InGaS2 (R3m), on the lattice of InGaSe2
functional: PBEsol
calculated band gap: 0.40 eV

Pb2HfTiO6 (P4mm)
functional: LDA+U
calculated band gap: 2.00 eV

CuGaHfTiO6 (R3)
functional: PBE0
calculated band gap: 3.08 eV

PbCdS2 (No. 156)
functional: BLYP
calculated band gap: 1.26 eV

ScInO3 (No. 12)
functional: vdW-DF-cx
calculated band gap: 2.66 eV

Fe2Co2N (No. 123)
functional: PBEsol
calculated band gap: 0.00 eV

Cd3Hg3Be5ZnS12 (No. 157), -4.5% biaxial strain in the (0001) plane
functional: PBE
calculated band gap: 0.39 eV

indium triiodide (InI3), sheet
functional: HSE06@PBE
calculated band gap: 2.71 eV

NbWS2Te2 (No. 187), +5.4% shear strain between [11-20] and [1-100]
functional: PBE+D3(BJ)
calculated band gap: 0.00 eV

GeS, sheet, +0.8% uniaxial strain in its plane, at right angles to a shortest lattice vector
functional: PBE
calculated band gap: 1.31 eV

HgCdS2 (No. 186), +1.5% shear strain between [0001] and [11-20]
functional: B3PW91
calculated band gap: 1.34 eV

CdPbSe2 (P-4m2)
functional: HSE06@PBE
calculated band gap: 1.27 eV

alpha-caustic soda (No. 63), +1.5% biaxial strain in the (001) plane
functional: GW (G₀W₀@PBE)
calculated band gap: 5.84 eV

Hf2ZrV2S10 (No. 160)
functional: PBEsol
calculated band gap: 0.00 eV

silver indium oxide (AgInO2) (No. 156), at 4 GPa
functional: revPBE
calculated band gap: 0.00 eV
measured: AgInO2 (α, delafossite, R-3m) at ambient pressure: band gap 1.9 eV

CdZnSSe (No. 156), +2% biaxial strain in the (0001) plane
functional: HSE06@PBE
calculated band gap: 1.47 eV
measured: Cd0.5Zn0.5S0.5Se0.5 (wurtzite, P63mc): band gap 2.43 eV (film, 300 K, optical transmission)